How well do first-principles methods describe Er5Si4 (P21/c)?

### Volume
| source | value | notes |
|---|---|---|
| r²SCAN | 22.45 Å³/atom | calculated |
| experiment | 22.14 Å³/atom | diffraction |